DFT results

At the DFT (r2SCAN) level, neutral Cu at an interstitial site (Cuᵢ) in ordered Mg₀.₇₅Zn₀.₂₅O (space group Imm2) (supercell size: 32 atoms) shows a maximum host-atom displacement Δr_max of 0.179 Å.

According to TM, a (11-20)-oriented surface of In₂O₃ (indium oxide) (space group R-3) (11.1 Å slab) (remark: doubtful: it includes the strain energy of another functional's geometry) has a surface energy γ of 1.4 J m-2.

According to DFT (r2SCAN), Ta3TiNb10Pd2 (space group Pmmm) has an average distance from Ti to its 8 nearest neighbors of 2.831 Å.

According to hybrid DFT (HSE06), a (100)-oriented surface of GdOs₂Si₂ (space group I4/mmm) (6.2 Å slab) has a theoretical energy gap of 0.0 eV.

According to hybrid DFT (HSE06), Zr₂S (space group P6₃/mmc) has a near-Fermi-level density of states (DOS, window half-width ≈ 0.4 eV) of 0.348 states/eV per atom.

According to HSEsol, Bi substituting for As (BiAs) (4-fold site) in La₂Pd₄As₃Te (space group P-4m2) (with 8.33% bismuth) has a near-Fermi-level density of states (DOS, window half-width ≈ 0.4 eV) of 0.353 states/eV per atom.

According to HSE06+D3(BJ), Pb substituting for S (PbS) in β-gallium(II) sulfide (sublattice concentration 1/16) has a theoretical widest band gap in the vicinity of the Fermi level of 0.324 eV and a theoretical occupied-unoccupied gap of 0.000 eV. When undoped GaS (P63/mmc) is measured, the band gap is 2.55 eV (derivative of transmittance and reflectance spectra).

At the rev-vdW-DF2 level, Br substituting for Te (BrTe) (site 2 of 3) in PtPd₃Te₈ (space group C2/m) (sublattice concentration 1/24) (remark: doubtful: it includes the strain energy of another functional's geometry) shows a substitution energy of -0.2 eV.

According to DFT (r2SCAN), Zr2CrTiMn2 (space group Cmcm) has a theoretical energy gap of 0.0 eV.

At the r2SCAN+rVV10 level, a (11-20)-oriented surface of SrCa₂N₂ (space group P-3m1) (5.9 Å slab) shows a surface energy γ of 1.3 J m-2.

According to DFT (PBEsol), a neutral Si-on-Cd antisite (site 1 of 2) in Cd4GeSiO8 (space group P2/m) (28-atom cell) has a theoretical widest band gap in the vicinity of the Fermi level of 0.594 eV and a theoretical occupied-unoccupied gap of 0.000 eV.

At the PET-OMat-S (machine-learned potential) level, LaYNiCu (space group F-43m) shows a v_L (polycrystal) of 3.816 km s⁻¹, a speed of sound (shear waves, polycrystal) of 1.837 km s⁻¹ and a θ_D from the mean sound velocity of 220.3 K.